Q: What does r²SCAN give for beta-Fe2PO5 (I41/amd) (+1.6% uniaxial strain along [001])?
A: The lattice parameter a is 5.319 Å, the c-axis lattice parameter is 12.69 Å, the volumetric mass density is 4.122 g/cm^3, the average nearest-neighbor distance is 1.729 Å, the shortest P–X distance (X in the first shell) is 1.529 Å and the largest P–ligand distance in the first coordination shell is 1.529 Å.
In experiments on unstrained Fe2PO5 (α, Pnma), the density is 4.039 g/cm³ (single crystal). In experiments on unstrained Fe2PO5 (I41/amd), a = 5.336, c = 12.457 Å (293 K, diffraction).